Computed values

We ran DFT (PBEsol) on SnAg4Pd2Mg8Si (space group C2/m, monoclinic) (at 6 GPa) and found that its volume is 16.5 Å³ per atom. We ran PET-OMat-S+D3(BJ) (machine-learned potential) on Au3NbSe3Te (space group R3m) and found that its volume is 27.4 Å³ per atom. We ran r2SCAN meta-GGA on Ni2Rh4Ti2B (space group I4/mmm, tetragonal) (-1% uniaxial strain along [110]) and found that its volume is 12.6 Å³ per atom. As measured, PbO (Pbcm) has a volume of 19.22 Å³/atom (diffraction). When β-lead(II) oxide is calculated with r2SCAN+D3(BJ), the volume is 19.4 Å³ per atom. We ran PET-OMat-S (machine-learned potential) on Ca3Ga (space group P4/mmm) and found that its volume is 33.3 Å³ per atom. As measured, unstrained BiNbO4 (P-1) has a volume of 13.55 Å³/atom (diffraction). When bismuth niobate (space group Cmc21, orthorhombic) (+1.5% biaxial strain in the (001) plane) is calculated with r2SCAN meta-GGA, the volume is 14.2 Å³ per atom. When Cs2Zn2SbP (space group P-6m2) is calculated with DFT (PBEsol), the volume is 31.6 Å³ per atom. When MoNb2HfC4 (space group C2/m, monoclinic) (+0.75% uniaxial strain along [001]) is calculated with DFT (PBEsol), the volume is 11.1 Å³ per atom. When Pt5Pd3Cr2 (space group Pm, monoclinic) (spins alternating (001) planes) is calculated with HSE06 hybrid DFT, the volume is 14.9 Å³ per atom. We ran DFT (PBEsol) on ZrGe4SiN8 (space group I-4, tetragonal) and found that its volume is 11.7 Å³ per atom. When HgInLaS3 (space group Cmcm, orthorhombic) (+0.5% uniaxial strain along [100]) is calculated with PET-OMAD-S+D3(BJ) (machine-learned potential), the volume is 25.3 Å³ per atom. Measurements on ZrS (P4/nmm) find a volume of 19.88 Å³/atom (diffraction). When ZrS (space group P63mc) is calculated with HSE06 hybrid DFT, the volume is 21.4 Å³ per atom. When ScCaS2 (space group R-3m, rhombohedral) is calculated with DFT-LDA, the volume is 18.7 Å³ per atom. When ZnCu2GeTe4 (space group Ama2, orthorhombic) is calculated with DFT (PBEsol), the volume is 26.6 Å³ per atom. When TiHfMg2N4 (space group P-1, triclinic) (P2/m order) is calculated with PET-OMAD-S (machine-learned potential), the volume is 10.4 Å³ per atom. We ran DFT (PBEsol) on SnSc3 (space group Pm-3m, cubic) and found that its volume is 22.0 Å³ per atom.